Calculated properties

formula, space group, case, functional, remark, result, measured
Hf2Ta3C5, R-3m, -, revTPSS, -, density of states within about 0.2 eV of the Fermi level 0.250 states/eV per atom, -
TiTaW2Mo4, "R-3m, no. 166", -, DFT (PBE), -, density of states within about 0.2 eV of the Fermi level 0.611 states/eV per atom, -
NbWMoSi6, "Fmm2, no. 42", -, WC, -, density of states within about 0.2 eV of the Fermi level 0.290 states/eV per atom, -
NbO2, -, "two-dimensional (2D) nanosheet, uniaxially strained by +0.8% along a shortest lattice vector", DFT (PBE), "doubtful: the cells may differ in a second way, such as a distortion that only some of them made, so their differences needn't come from the stated change", "density of states within about 0.2 eV of the Fermi level 0.676 states/eV per atom; energy relative to the unstrained cell -0.640 meV/atom; uniaxial stress, positive in tension 0.671 N/m", -
AgInGa2C2, "P-3m1, no. 164", under 3 GPa, DFT (PBEsol), -, density of states within about 0.2 eV of the Fermi level 0.264 states/eV per atom, -
SiC, "P6_3/mmc, no. 194", -, PW91, -, density of states within about 0.2 eV of the Fermi level 0.118 states/eV per atom, -
TiTa3Nb2C3, Cm, +2% biaxial strain in the (001) plane, SCAN, -, density of states within about 0.2 eV of the Fermi level 0.498 states/eV per atom, -
TiW6, "Fmmm, no. 69", -, DFT (PBEsol), -, density of states within about 0.2 eV of the Fermi level 0.606 states/eV per atom, -
Heusler CuRh2Sn, -, -, WC, -, density of states within about 0.2 eV of the Fermi level 0.404 states/eV per atom; mean Fermi velocity 5.038 10⁵ m/s, -
Li2Br3, R-3c, at 4 GPa, DFT (LDA), -, density of states within about 0.2 eV of the Fermi level 0.913 states/eV per atom, -
La2CuTiS6, "Fm-3m, no. 225", -, DFT (r2SCAN), -, density of states within about 0.2 eV of the Fermi level 0.298 states/eV per atom, -
ZrTeO4F2, Pmmm, -, DFT (PBE), -, density of states within about 0.2 eV of the Fermi level 0.207 states/eV per atom, -
Au3Ag2Cu2Al2, "P3m1, no. 156", -, r2SCAN+D3(BJ), -, density of states within about 0.2 eV of the Fermi level 0.265 states/eV per atom, -
Ni, -, uniaxial [001] strain of +1.6%, DFT (PBEsol), -, "density of states within about 0.2 eV of the Fermi level 1.658 states/eV per atom; mean Fermi velocity 2.831 10⁵ m/s; spin polarisation near the Fermi level -79.62 %; largest spin moment on one atom 0.630 μB; energy relative to the unstrained cell 1.440 meV/atom; uniaxial stress, positive in tension 2.968 GPa", "unstrained Ni (Fm-3m): ordered moment 0.62 μB (for Ni, neutron scattering)"
HfSnTe4, "P4/mmm, no. 123", under 1 GPa, DFT (PBE), -, density of states within about 0.2 eV of the Fermi level 0.612 states/eV per atom, -
B2 RhAl, "Pm-3m, no. 221", -, DFT (r2SCAN), -, density of states within about 0.2 eV of the Fermi level 0.241 states/eV per atom; mean Fermi velocity 6.084 10⁵ m/s, -
Hf2InS3, "P-3m1, no. 164", -, DFT (LDA), -, density of states within about 0.2 eV of the Fermi level 0.458 states/eV per atom, -
ZrCd2, "Fd-3m, no. 227", lattice fixed to that of ZrZn2, DFT (LDA), -, density of states within about 0.2 eV of the Fermi level 1.192 states/eV per atom, -
TlHgCl3, "Pm-3m, no. 221", -, DFT (PBE), -, density of states within about 0.2 eV of the Fermi level 0.076 states/eV per atom; shear modulus (Hill average) 8.66 GPa; Young's modulus (Hill average) 23.69 GPa; elastic constant C11 46.97 GPa; elastic constant C12 21.35 GPa; elastic constant C44 6.63 GPa, -
Mo, -, -, DFT (LDA), -, density of states within about 0.2 eV of the Fermi level 0.629 states/eV per atom; mean Fermi velocity 8.084 10⁵ m/s; shear modulus (Hill average) 125.3 GPa; Young's modulus (Hill average) 328.8 GPa; elastic constant C11 508.8 GPa; elastic constant C12 184.2 GPa, "shear modulus 117 GPa (297 K), Young's modulus 343 GPa (bcc), C11 463 GPa (bcc, single crystal, 300 K), C12 179 GPa (single crystal)"
L10 FePd, -, -, LDA (VWN), -, density of states within about 0.2 eV of the Fermi level 0.649 states/eV per atom; spin polarisation near the Fermi level -58.44 %; largest spin moment on one atom 2.826 μB, "ordered moment 3.01 μB (for Fe, extrapolated from room temperature to 0 K, by neutron diffraction)"
Co3Ni4Cu3, "P3m1, no. 156", biaxially strained by -1% in the (0001) plane, DFT (r2SCAN), -, "density of states within about 0.2 eV of the Fermi level 0.724 states/eV per atom; spin polarisation near the Fermi level -58.53 %; largest spin moment on one atom 2.015 μB; energy relative to the unstrained cell 3.155 meV/atom; mean in-plane stress, positive in tension -4.845 GPa", -
Co3Pd, C2/m, spins ferromagnetic, RPBE, -, density of states within about 0.2 eV of the Fermi level 0.964 states/eV per atom; mean Fermi velocity 3.102 10⁵ m/s; spin polarisation near the Fermi level -72.45 %; largest spin moment on one atom 1.837 μB, -
Mg2PtHg, P63/mmc, -, DFT (PBE), -, density of states within about 0.2 eV of the Fermi level 0.451 states/eV per atom, -